In<sub>4</sub>Na<sub>2</sub>ICl<sub>5</sub> [C2/m, #12]
functional: r2SCAN
theoretical band gap: 1.86 eV

BaZrN2 [I-42d]
functional: r2SCAN
theoretical band gap: 2.65 eV
lab value: BaZrN2 (P4/nmm): band gap 1.97 eV (polycrystal, optical absorption edge)

SnIn<sub>2</sub>S [I-42d, #122], (001) plane strained biaxially by -0.75%
functional: HSE06
volume: 30.8 Å³/atom

CuSiSO2 [Pmc21]
functional: r2SCAN+SOC
density of states within about 0.4 eV of the Fermi level: 0.234 states/eV per atom
largest spin moment on one atom: 0.259 μB
largest orbital moment on one atom, in size: 0.012 μB